DFT results

Calculations on K3TaSeTe3 in R3m with DFT (PBEsol) yield a volume of 36.0 Å³ per atom.
With PET-OMAD-S+D3(BJ) (machine-learned potential), we obtain for C12H24N2Te2 in P-1 a volume of 9.2 Å³ per atom.
Measurements on SiBr3 (C2/m) find a volume of 33.76 Å³/atom (173 K, diffraction). Calculations on SiBr3 in R-3 with HSE06+D3 yield a volume of 37.1 Å³ per atom.
With MS-PBEl, we obtain for HfZnGa2 in P4/mmm a volume of 16.2 Å³ per atom.
Calculations on HfHgS2 in R-3m with r2SCAN+rVV10 yield a volume of 24.4 Å³ per atom.
Calculations on GaAlSTeSe in P1 (P1 ordered phase, 36% dissimilar pairs) with HSE06 hybrid DFT yield a volume of 26.8 Å³ per atom.
With HSE06 hybrid DFT, we obtain for Sr2TiPtO6 in I4/m a volume of 12.0 Å³ per atom.
Experiment gives unstrained Fe (Im-3m) a volume of 11.76 Å³/atom (298 K, diffraction). With EAM (force field), we obtain for bcc Fe in Im-3m (+3% biaxial strain in the (110) plane) a volume of 12.1 Å³ per atom.
With MACE-MPA-0 (machine-learned potential), we obtain for Pd2PtZn2O8 in C2/m a volume of 11.9 Å³ per atom.
With r2SCAN meta-GGA, we obtain for Pd3Si4 in C2/m a volume of 15.8 Å³ per atom.
When unstrained Na2CuF4 (P21/c) is measured, the volume is 12.26 Å³/atom (diffraction). With PET-OMat-S (machine-learned potential), we obtain for Na2CuF4 in P21/c (+1.2% (010) biaxial strain) a volume of 13.0 Å³ per atom.
Calculations on Cu6Sn in R-3m (+0.75% biaxial strain in the (10-10) plane) with DFT (PBEsol) yield a volume of 12.9 Å³ per atom.
Calculations on In7PAs4Sb2 in R3m with r2SCAN+D3(BJ)-ATM yield a volume of 29.6 Å³ per atom.
When C5H4N2O2 (P21/m) at ambient pressure is measured, the volume is 10.17 Å³/atom (293 K, diffraction). Calculations on C5H4N2O2 in P21/m (4 GPa) with HSE06+D3(BJ) yield a volume of 8.3 Å³ per atom.
With HSE06 hybrid DFT, we obtain for TiNb2WCo2 in I4mm (-1.5% biaxial strain in the (001) plane) a volume of 14.3 Å³ per atom.
With DFT (PBEsol), we obtain for Pb2ZrO2Se2 in I4/mmm a volume of 19.9 Å³ per atom.